Computed values

According to r²SCAN+U, monoclinic RbYMnWO6 in P21, #4 has a heat of formation of -2.67 eV/atom.
As measured, BiSnSbO6 (cubic pyrochlore, Fd-3m) has a band gap of 2.83 eV (powder, UV-vis diffuse reflectance). At the HSE06 level, trigonal BiSnSbO6 in P-31c, #163 shows a computed Eg^dir of 3.86 eV, a computed fundamental gap including spin–orbit effects of 3.02 eV and a computed smallest same-k valence-to-conduction gap with SOC of 3.41 eV.
At the HSE06 level, tetragonal Li2HgSiTe4 in I-42m, #121 shows a computed Eg^dir of 1.62 eV, a computed fundamental gap including spin–orbit effects of 1.33 eV and a computed smallest same-k valence-to-conduction gap with SOC of 1.33 eV.
According to r²SCAN, the Mössbauer signal from 121Sb nuclei in hexagonal Y3C2Sb in P63/mmc, #194 has a Sb Mössbauer isomer shift with respect to InSb of -1.19 mm/s, a quadrupole coupling eQV_zz at the Sb site of 19.75 mm/s, an electric field gradient Vzz at Sb of -45.0 ×10²¹ V/m² and a ηQ(Sb) of 0.00.